1T-S$_2$Sn, +1% biaxial strain in the (0001) plane | PBE+D3(BJ) | cell volume per atom: 23 Å^3/atom
cubic CdF$_2$, at 6 GPa | r²SCAN | cell volume per atom: 12 Å^3/atom; vs observed: CdF2 (Fm-3m) at ambient pressure: volume = 13.03 Å³/atom (diffraction)